Computed values

Rb2CuV2O4(PO4)2 (space group P21/c)
functional: DFT-r2SCAN
average volume per atom: 14 Å^3/atom
measured: volume = 14.08 Å³/atom (100 K, diffraction)